formula  space group  case  theory  theoretical energy gap [eV]  measured
FeSi-type osmium monosilicide  #198  -  HSE  1.15  band gap 0.34 eV (cubic)
MoSeTe  #186  nanosheet, N = 2 layers  PBE+D3(BJ)  0.74  -
thenardite (Na2SO4)  Fddd  -  HSE06@PBE  6.98  -
tantalum disulfide (TaS2)  #166  nanosheet, N = 5 layers  rSCAN  0.00  -
lutetium niobate (LuNbO4)  #65  -  GGA-PBEsol  2.30  -
Al2Ru  #225  (110) surface plane, d_slab = 10.2 Å  revPBE  0.00  bulk Al2Ru (Fddd): band gap 0.3 eV (polycrystal, 95% dense, Arrhenius fit of resistivity above 500 K)
Mo3S7TeW  #6  -  LDA  0.00  -
BaGeF6  R-3m  (11-20) surface, 7.5 Å film  HSE06@PBE  8.08  -
Ca2CdC3N6  C2/m  -  r²SCAN0  5.24  -
Al2GaInP4  #160  -  GW (G0W0 from PBE)  1.93  -
ordered Ge0.25Si0.75  #11  (010) surface plane, H-passivated thin film, t = 7.8 Å  TPSS  1.76  -
GaH2LiNa  #107  (110) surface plane, d_slab = 6.4 Å  GGA-PBE  0.00  -